{"compound": "O4 V1 W1(010) slab", "space_group": "Cmmm", "system": "3.4 Å thick film", "method": "PBE", "near-Fermi-level density of states (DOS, window half-width ≈ 0.2 eV) [states/eV per atom]": 0.672, "degree of spin polarisation around EF [%]": 68.93, "highest spin moment of any atom [μB]": 2.047}
{"compound": "As2 Ga1 In2 Sb1(010) slab", "space_group": "Imm2", "system": "6.5 Å thick film", "method": "PBE", "calculated smallest direct gap [eV]": 0.636}
{"compound": "SnGe3Si2N8", "space_group": "Pm", "system": "neutral Ge vacancy (site 2 of 3), 28-atom cell, from the pure elements", "method": "PET-OMat-S (machine-learned potential)", "defect formation energy [eV]": 8.7}
{"compound": "B2 YCu", "method": "PBEsol", "E_form [eV/atom]": -0.2, "experiment": "formation enthalpy -39 kJ/mol, or -0.2 eV/atom"}
{"compound": "C4 Nb3 Ta2 Ti3", "space_group": "P3m1", "system": "Cl incorporated on the C sublattice (site 1 of 4), x_Cl = 25%", "method": "optB88-vdW", "remark": "doubtful: the average over energy may be far from the value at the Fermi level itself, and can even change the other way", "near-Fermi-level density of states (DOS, window half-width ≈ 0.4 eV) [states/eV per atom]": 0.746}
{"compound": "Bi1 Co1 Ti1(110) slab", "space_group": "F-43m", "system": "10.5 Å thick film", "method": "r²SCAN", "calculated bandgap [eV]": 0.3}
{"compound": "As2 Ga1 In3 N2", "space_group": "Cmm2", "method": "MACE-MPA-0 (machine-learned potential)", "E_form [eV/atom]": 0.0}
{"compound": "Al4 Mg1 O8 Zn1", "space_group": "F-43m", "method": "r²SCAN", "CBM effective mass [m_0]": 0.37}
{"compound": "silicon-XII(10-10) slab", "system": "slab thickness 6.1 Å, H-passivated", "method": "PW91", "electron affinity (EA) [eV]": 3.6}
{"compound": "TaWMo2", "space_group": "Fm-3m", "method": "PBE", "cell length a [angstrom]": 6.395, "ρ [g cm⁻³]": 14.14, "average nearest-neighbour interatomic distance [angstrom]": 2.769, "minimum interatomic distance [angstrom]": 2.769}
{"compound": "silver diphosphide", "space_group": "P21/c", "method": "PBE", "calculated bandgap [eV]": 0.6}
{"compound": "Br1 I1 Li2", "space_group": "P3m1", "system": "neutral missing Br atom, 36-atom supercell, elemental reference states", "method": "PBEsol", "defect formation energy [eV]": 4.3}
{"compound": "hexagonal tantalum disilicide", "method": "PBEsol", "cell length a [angstrom]": 4.765, "length of lattice vector c [angstrom]": 6.555, "ρ [g cm⁻³]": 9.165, "average nearest-neighbour interatomic distance [angstrom]": 2.566, "average distance from Si to its 14 nearest neighbors [angstrom]": 2.839, "experiment": "a = 4.773, c = 6.552 Å (CrSi2 type), density 9.14 g/cm³ (given as specific gravity)"}
{"compound": "CoGa2O4", "space_group": "I41/amd", "system": "Sb substituting for Co, 1 in 4", "method": "PBE+U", "remark": "doubtful: the moment doesn't fit the electron count, so bands are partly filled on this k-mesh", "calculated maximum bandgap in the neighbourhood of the Fermi energy [eV]": 1.229, "calculated electronic gap between occupied and empty levels [eV]": 0.000, "experiment": "undoped CoGa2O4 (spinel, Fd-3m): optical gap 3.55 eV (single crystal, ellipsometry)"}
{"compound": "La2 Ni1 O6 Sn1(010) slab", "space_group": "P21/c", "system": "11.6 Å thick film", "method": "PBE", "electron affinity (EA) [eV]": 4.0}
{"compound": "cotunnite-type calcium hydride", "space_group": "Pnma", "system": "neutral F interstitial, 24 atoms/cell", "method": "PBEsol", "calculated maximum bandgap in the neighbourhood of the Fermi energy [eV]": 1.735, "calculated electronic gap between occupied and empty levels [eV]": 0.074}
{"compound": "Ag2CdTiO4", "space_group": "P-3m1", "system": "Ga substituting for Ti, 1 in 4", "method": "PBEsol", "near-Fermi-level density of states (DOS, window half-width ≈ 0.4 eV) [states/eV per atom]": 0.635}
{"compound": "Cd2ZnTe3", "space_group": "Imm2", "method": "PBEsol", "cell length a [angstrom]": 4.478, "cell length b [angstrom]": 13.46, "length of lattice vector c [angstrom]": 6.367, "ρ [g cm⁻³]": 5.823, "average nearest-neighbour interatomic distance [angstrom]": 2.691, "minimum interatomic distance [angstrom]": 2.627}
{"compound": "CuPt", "space_group": "P4/mmm", "system": "(110) surface, 9.8 Å film", "method": "PBE", "average nearest-neighbour interatomic distance [angstrom]": 2.649, "extent of the slab's atomic coordinates along the surface normal [angstrom]": 7.754, "minimum interatomic distance [angstrom]": 2.636}
{"compound": "S4 Sn1 Ta1", "system": "two-dimensional crystal", "method": "PBEsol", "remark": "doubtful", "near-Fermi-level density of states (DOS, window half-width ≈ 0.4 eV) [states/eV per atom]": 0.305}
{"compound": "Mg6CdFeO8", "space_group": "P4/mmm", "method": "PBE", "cell length a [angstrom]": 4.380, "length of lattice vector c [angstrom]": 8.656}
{"compound": "Al2 As1 Ga3 P4(100) slab", "space_group": "Imm2", "system": "7.9 Å thick film", "method": "HSE06@PBE", "electron affinity (EA) [eV]": 3.9}
{"compound": "Mo3 Nb2 S12 V1", "system": "two-dimensional crystal", "method": "r²SCAN", "remark": "doubtful", "near-Fermi-level density of states (DOS, window half-width ≈ 0.4 eV) [states/eV per atom]": 0.419}
{"compound": "As1 Ga1 Hf1 Ni2", "space_group": "I4mm", "method": "PBEsol", "near-Fermi-level density of states (DOS, window half-width ≈ 0.2 eV) [states/eV per atom]": 0.600}